First-principles data

With r2SCAN, we obtain for Nb<sub>5</sub>N<sub>6</sub> (space group #193) (+1.5% equibiaxial strain in (0001)) a lattice parameter a of 5.287 Å, a lattice constant c of 10.31 Å, a calculated density of 7.296 g/cc, an average nearest-neighbour interatomic distance of 2.160 Å, a minimum distance from N to its nearest neighbors of 2.144 Å and a maximum distance from N to its first-shell neighbors of 2.204 Å. Experimentally, unstrained Nb5N6 (P63/mcm) has a = 5.193, c = 10.38 Å (diffraction).

With r2SCAN+rVV10, we obtain for W<sub>4</sub>S<sub>3</sub>Se<sub>2</sub>Te<sub>3</sub> (space group #6) (-1.5% equibiaxial strain in (001)) a lattice parameter a of 5.886 Å, a b lattice parameter of 3.258 Å, a lattice constant c of 14.18 Å, a calculated density of 8.387 g/cc, an average nearest-neighbour interatomic distance of 2.531 Å and a minimum distance from Se to its nearest neighbors of 2.502 Å.

Calculations on LiTmMnO<sub>4</sub> (space group #129) with PBE+U yield a lattice parameter a of 3.662 Å and a lattice constant c of 11.90 Å.

Calculations on InHgO (space group #67) (pressure: 9 GPa) with PBEsol yield a lattice parameter a of 6.738 Å, a b lattice parameter of 9.613 Å, a lattice constant c of 3.222 Å, a calculated density of 10.55 g/cc and an average nearest-neighbour interatomic distance of 2.249 Å.

With r2SCAN, we obtain for GaAlNP (space group R3m) (at 10 GPa) a lattice parameter a of 3.379 Å, a lattice constant c of 17.11 Å, a calculated density of 4.172 g/cc, an average nearest-neighbour interatomic distance of 2.022 Å, a minimum distance from N to its nearest neighbors of 1.945 Å and a maximum distance from N to its first-shell neighbors of 2.002 Å.

With PBE, we obtain for Sr<sub>2</sub>PbSnO<sub>6</sub> (space group #12) a lattice parameter a of 10.19 Å, a b lattice parameter of 5.893 Å, a lattice constant c of 5.941 Å, a calculated density of 6.805 g/cc, an average nearest-neighbour interatomic distance of 2.185 Å and a lattice angle β of the conventional cell of 125.2 deg.

Calculations on Ta2WMoSe8 (space group P3m1) (+3% biaxial strain in the (0001) plane) with PBE+D3(BJ) yield a lattice parameter a of 3.454 Å, a lattice constant c of 25.12 Å, a calculated density of 8.147 g/cc, an average nearest-neighbour interatomic distance of 2.586 Å, a minimum distance from Ta to its nearest neighbors of 2.601 Å and a maximum distance from Ta to its first-shell neighbors of 2.604 Å.

Calculations on a two-dimensional structure of stannous selenide with PBE yield a lattice parameter a of 4.315 Å, an average nearest-neighbour interatomic distance of 2.720 Å, a vertical height h between the lowest and highest atoms of 2.721 Å, a minimum distance from Se to its nearest neighbors of 2.720 Å and a maximum distance from Se to its first-shell neighbors of 3.051 Å.